Computed values

Q: What does HSE06@PBE give for wurtzite MgTe [P63mc]?
A: The calculated smallest direct gap is 3.280 eV.
When it is measured, the band gap is 3.49 eV (β, wurtzite, direct).

Task: estimate the GW (G0W0 from PBE) result for cubic boron monoarsenide [No. 216] ((001) plane strained biaxially by -2.4%).
Answer: calculated smallest direct gap 3.962 eV
When unstrained BAs (zinc blende, F-43m) is measured, the smallest direct gap is 4.12 eV (300 K, spectroscopic ellipsometry).

Q: What does HSE06@PBE give for löllingite-type ruthenium diarsenide?
A: The calculated smallest direct gap is 1.341 eV.

Q: What does GLLB-SC give for rock-salt lithium iodide (pressurized to 2 GPa)?
A: The calculated smallest direct gap is 7.402 eV.
Experiment gives LiI (NaCl structure, Fm-3m) at ambient pressure a band gap of 6.1 eV.